Calculated properties

tetragonal Ta2GeSi3 (space group P4/nmm, No. 129) | HSE06 | calculated band gap E_g 0.00 eV; vs experiment: TaGe0.5Si1.5 (alloy): band gap = 0 eV (metallic, no gap)
Heusler Co2MnGa (space group Fm-3m, No. 225), +3% [111] uniaxial strain | WC | calculated band gap E_g 0.00 eV; vs experiment: unstrained Co2MnGa (Fm-3m): band gap = 0 eV (a metal, no gap)
tetragonal CaLiIn5 (space group P4/mmm, No. 123) | HSE06 | calculated band gap E_g 0.00 eV
orthorhombic BaCaO2 (space group Pmma, No. 51) | CAM-B3LYP | calculated band gap E_g 6.76 eV
hexagonal CdHgSeTe (space group P-6m2, No. 187) | HSE06 | calculated band gap E_g 0.77 eV
NbIr2 (space group I4/mmm) | HSE06 | calculated band gap E_g 0.00 eV
tetragonal dilithium oxide (Li2O) (space group P42/mnm, No. 136), +0.75% [100] uniaxial strain | r²SCAN | calculated band gap E_g 4.22 eV; vs experiment: unstrained Li2O (Fm-3m): band gap = 8.0 eV (single crystal)
hexagonal SrCaNCl (space group P63mc, No. 186) | GW (G0W0 from HSE06) | calculated band gap E_g 3.92 eV
trigonal Ga3AlP2Sb2 (space group P3m1, No. 156), -1% [11-20] uniaxial strain | GGA-PBEsol | calculated band gap E_g 0.00 eV
monoclinic K2NaH2F (space group Cm, No. 8), (001) biaxial strain, ε = +2.4% | r²SCAN | calculated band gap E_g 3.65 eV
tetragonal CsRbGeBr4 (space group I4mm, No. 107), (110) biaxial strain, ε = -2% | HSEsol | calculated band gap E_g 1.58 eV
cubic Mg3Zn5Ge4 (space group P-43m, No. 215) | N12-SX | calculated band gap E_g 0.00 eV